{"formula": "trigonal MgSnN2", "sg": "P3m1", "case": "cell parameters taken from MgGeN2", "xc": "HSE06 hybrid DFT", "calculated band gap [eV]": 1.39, "expt.": "unstrained MgSnN2 (alloy, Fm-3m): band gap = 2.3 eV"}
{"formula": "Zn3S2Se", "sg": "P3m1", "case": "P3m1 order with 17% unlike pairs", "xc": "PET-OMat-S (machine-learned potential)", "volume [Å³/atom]": 21.3}
{"formula": "triclinic CuMnO2", "sg": "P-1", "case": "P = 2.5 GPa", "xc": "LAK", "largest spin moment on one atom [μB]": 3.669, "expt.": "CuMnO2 (triclinic, magnetically ordered, P-1) at ambient pressure: ordered moment = 3.05 μB (powder, for Mn, earlier neutron diffraction)"}
{"formula": "rhombohedral In4AlP3Sb2", "sg": "R3m", "xc": "GGA-PBEsol", "density [g/cm³]": 4.915, "mean distance to the nearest neighbour [Å]": 2.577, "lattice constant a [Å]": 4.268, "lattice constant c [Å]": 52.86, "mean distance from the Al site to its 4 nearest neighbours [Å]": 2.565}
{"formula": "hexagonal ZnSe", "sg": "P6_3/mmc", "xc": "GGA-PBEsol", "density of states within about 0.2 eV of the Fermi level [states/eV per atom]": 0.056, "energy relative to the zinc blende structure [meV/atom]": 162.4}
{"formula": "orthorhombic CuFeSeTe", "sg": "Pmm2", "case": "+1.6% (001) biaxial strain, out-of-plane dimension fixed", "xc": "DFT-LDA", "density of states within about 0.4 eV of the Fermi level [states/eV per atom]": 0.395, "largest spin moment on one atom [μB]": 2.894}
{"formula": "rhombohedral Li4PCl", "sg": "R-3m", "xc": "GGA-PBEsol", "bulk modulus [GPa]": 24}
{"formula": "monoclinic SnCSi2O8", "sg": "C2", "case": "-0.75% (001) biaxial strain", "xc": "GGA-PBE", "energy relative to the unstrained cell [meV/atom]": 0.492, "mean in-plane stress, positive in tension [GPa]": -0.475}
{"formula": "cubic S", "sg": "Pm-3m", "xc": "r²SCAN+rVV10", "density of states within about 0.2 eV of the Fermi level [states/eV per atom]": 0.434, "mean Fermi velocity [10⁵ m/s]": 15.41}
{"formula": "tetragonal ordered W0.75Mo0.25O3", "sg": "I4mm", "case": "+2.4% (001) biaxial strain, out-of-plane dimension fixed", "xc": "PW91", "remark": "doubtful: the gap is so narrow that the bands may be inverted", "hole mass (harmonic mean over directions) [m_e]": 1.688}
{"formula": "monoclinic Mg4HfTiO8", "sg": "C2/m", "xc": "rVV10", "remark": "doubtful", "hole mass (harmonic mean over directions) [m_e]": 1.815}
{"formula": "rhombohedral Rb2CrMo3O12", "sg": "R-3m", "xc": "r2SCAN meta-GGA", "largest spin moment on one atom [μB]": 1.920}
{"formula": "tetragonal WTaGe2Si2", "sg": "P4mm", "xc": "r2SCAN meta-GGA", "density of states within about 0.2 eV of the Fermi level [states/eV per atom]": 0.219}
{"formula": "trigonal Zn6S3Te2Se", "sg": "P31m", "xc": "GGA-PBE", "density [g/cm³]": 4.802, "mean distance to the nearest neighbour [Å]": 2.426, "lattice constant a [Å]": 7.023, "lattice constant c [Å]": 6.661, "mean distance from the Zn site to its 4 nearest neighbours [Å]": 2.492}
{"formula": "orthorhombic Cd2FeV2O8", "sg": "Cmce", "xc": "PBE+U", "volume [Å³/atom]": 13.5}
{"formula": "cubic TlI", "sg": "Fm-3m", "xc": "GGA-PBEsol", "lattice constant a [Å]": 6.870, "density [g/cm³]": 6.785, "mean distance to the nearest neighbour [Å]": 3.435, "expt.": "TlI (Cmcm): density = 7.09 g/cm³ (288 to 298 K)"}
{"formula": "orthorhombic TiNbGe2", "sg": "Cmmm", "xc": "r2SCAN meta-GGA", "volume [Å³/atom]": 16.4}
{"formula": "trigonal CoCu2", "sg": "P-3m1", "case": "cell parameters taken from PtCu2", "xc": "GGA-PBE", "remark": "without LO-TO splitting", "top optical phonon [cm-1]": 193}
{"formula": "tetragonal Pb2ZrTiO6", "sg": "I4/m", "xc": "mBJ", "remark": "doubtful", "mean electron mass [m_e]": 0.98}
{"formula": "SiC", "sg": "P3m1", "case": "+3% biaxial strain in the (10-10) plane, other dimensions held", "xc": "GGA-PBE", "mean distance to the nearest neighbour [Å]": 1.916, "shortest distance from Si to its first shell of neighbours [Å]": 1.915, "longest distance from Si to its first shell of neighbours [Å]": 1.959}
{"formula": "Nb2CIn MAX phase", "xc": "PET-OMat-S (machine-learned potential)", "energy of formation [eV/atom]": -0.45}
{"formula": "cubic In", "sg": "Pm-3m", "case": "P = 1 GPa", "xc": "r2SCAN meta-GGA", "volume [Å³/atom]": 27.3, "expt.": "In (I4/mmm) at ambient pressure: volume = 26.14 Å³/atom (diffraction)"}
{"formula": "cubic WN", "sg": "Fm-3m", "xc": "PW91", "density of states within about 0.2 eV of the Fermi level [states/eV per atom]": 0.674, "energy relative to the wurtzite structure [meV/atom]": 412.8}
{"formula": "cubic Ba2PbSnO6", "sg": "Fm-3m", "case": "P = 6 GPa", "xc": "r2SCAN meta-GGA", "remark": "doubtful", "calculated band gap [eV]": 0.41}